First-principles data

HSE06 predicts that Zn3GaOF7 (Imm2) has a ΔE<sub>f</sub> of -2.42 eV per atom.

r²SCAN+rVV10 predicts that LiSr<sub>3</sub>AlSb<sub>2</sub>Se<sub>2</sub> (P2<sub>1</sub>/c) has a ΔE<sub>f</sub> of -1.51 eV per atom.

r²SCAN predicts that CsLaIrSi<sub>4</sub> (Cmcm) has a ΔE<sub>f</sub> of -0.57 eV per atom.

r²SCAN gives TiVMnFe (F-43m) a ΔE<sub>f</sub> of -0.15 eV per atom.

r²SCAN gives NiAs-type NiTe (P63/mmc) a ΔE<sub>f</sub> of -0.15 eV per atom. In the lab, NiTe (P63/mmc) shows a formation enthalpy of -37.6 kJ/mol, or -0.195 eV/atom (NiAs type, 298 K).

r²SCAN predicts that Y6N7 (Cm) has a ΔE<sub>f</sub> of -1.68 eV per atom.

r²SCAN+rVV10 gives CuHgAlSe3 (C2221) a ΔE<sub>f</sub> of -0.56 eV per atom.

r²SCAN predicts that Ba3PtZrSe2S4 (Cc) has a ΔE<sub>f</sub> of -1.88 eV per atom.

r²SCAN+rVV10 gives Bi2Pt2AuTe4 (P-3m1) a ΔE<sub>f</sub> of -0.25 eV per atom.

r²SCAN predicts that Eu<sub>2</sub>Pd<sub>6</sub>Si (R-3m) has a ΔE<sub>f</sub> of -0.79 eV per atom.

r²SCANh gives AgCrSe2 (R3m) a ΔE<sub>f</sub> of -0.65 eV per atom.

r²SCAN gives Ba<sub>16</sub>TiOsW<sub>6</sub>O<sub>40</sub> (Cm) a ΔE<sub>f</sub> of -2.86 eV per atom.

r²SCAN predicts that Ge<sub>6</sub>SiO<sub>8</sub> (F-43m) has a ΔE<sub>f</sub> of -1.53 eV per atom.

r²SCAN predicts that Bi<sub>8</sub>Al<sub>2</sub>CrSi<sub>9</sub>O<sub>36</sub> (P1) has a ΔE<sub>f</sub> of -2.35 eV per atom.

r²SCAN gives delafossite CuScO<sub>2</sub> (R-3m) a ΔE<sub>f</sub> of -2.59 eV per atom.

r²SCAN+rVV10 gives Rb<sub>2</sub>Zn<sub>13</sub>Se<sub>14</sub> (P-4m2) a ΔE<sub>f</sub> of -0.85 eV per atom.

r²SCAN+rVV10 gives InAl<sub>3</sub>Sb<sub>4</sub> (Pmn2<sub>1</sub>) a ΔE<sub>f</sub> of -0.22 eV per atom.

r²SCAN gives Ca<sub>2</sub>ZnAlO<sub>3</sub>(PO<sub>4</sub>) (P2<sub>1</sub>) a ΔE<sub>f</sub> of -2.88 eV per atom.

r²SCAN predicts that SmOBr (P4/nmm) has a ΔE<sub>f</sub> of -3.21 eV per atom. In experiments on it, the formation enthalpy is -941.3 kJ/mol (with estimated heat capacities, at 298 K, by Knudsen effusion).

r²SCAN predicts that Ba<sub>2</sub>CO<sub>4</sub> (Pnma) has a ΔE<sub>f</sub> of -2.50 eV per atom.

r²SCAN predicts that AlIrO<sub>3</sub> (P6<sub>3</sub>/mmc) has a ΔE<sub>f</sub> of -1.96 eV per atom.

r²SCAN+rVV10 gives CsSr<sub>6</sub>N<sub>12</sub> (I4/mmm) a ΔE<sub>f</sub> of -0.65 eV per atom.

r²SCAN predicts that CdInAsTe (Pmn2<sub>1</sub>) has a ΔE<sub>f</sub> of -0.45 eV per atom.

r²SCAN gives TaW<sub>4</sub>C<sub>5</sub> (P6<sub>3</sub>/mmc) a ΔE<sub>f</sub> of -0.20 eV per atom.

r²SCAN+rVV10 predicts that Mg3Be4Te7 (P3m1) has a ΔE<sub>f</sub> of -0.61 eV per atom.

r²SCAN gives Zr2SiAs3 (P-4m2) a ΔE<sub>f</sub> of -0.90 eV per atom.

r²SCAN gives V<sub>4</sub>Mn<sub>3</sub>Cu (Pmma) a ΔE<sub>f</sub> of -0.15 eV per atom.

r²SCAN predicts that LuScAl<sub>19</sub>B<sub>42</sub> (Pm) has a ΔE<sub>f</sub> of -0.11 eV per atom.

r²SCAN predicts that Zn<sub>3</sub>Al<sub>2</sub>S<sub>6</sub> (C2) has a ΔE<sub>f</sub> of -1.10 eV per atom.

r²SCAN gives LiLaCo<sub>2</sub>O<sub>5</sub> (P2<sub>1</sub>/m) a ΔE<sub>f</sub> of -2.16 eV per atom.

r²SCAN gives CoNi<sub>15</sub>Cu<sub>4</sub> (Cmme) a ΔE<sub>f</sub> of 0.03 eV per atom.

r²SCAN predicts that LaFeOsSi<sub>2</sub> (I-4m2) has a ΔE<sub>f</sub> of -0.61 eV per atom.